Calculated properties

Li3BaCuSe3 [Pmm2] | r2SCAN+rVV10 | calculated band gap: 1.24 eV
AlP3O9 [P-6c2, #188] | DD-r2SCANH | calculated band gap: 10.37 eV
CsKPd [P-62m, #189] | DFT-PBE | calculated band gap: 0.26 eV
TlAl3Te5 [Cmcm, #63] | DFT-HSE06 | calculated band gap: 1.48 eV
BaGa2Te4 [I422, #97] | DD-r2SCANH with spin-orbit coupling | calculated band gap: 1.12 eV
KNbF6 [P-31c, #163] | DFT-r2SCAN | calculated band gap: 6.28 eV
BaSrNF [R3m, #160] | DD-r2SCANH with spin-orbit coupling | calculated band gap: 3.11 eV
MgIn2SiP4 [I-42m, #121] | DFT-HSE06 | calculated band gap: 2.40 eV
Al3BO6 [P21] | DFT-HSE06 | calculated band gap: 7.69 eV
RbCuO [I4/mmm, #139] | DFT-HSE06 | calculated band gap: 2.74 eV
CsHfTaO5 [P2_1/m, #11] | DFT-r2SCAN | calculated band gap: 4.62 eV
wurtzite-stannite Li2CdGeS4 | DFT-HSE06 | calculated band gap: 3.46 eV [experiment: band gap = 3.05 eV (powder, diffuse reflectance)]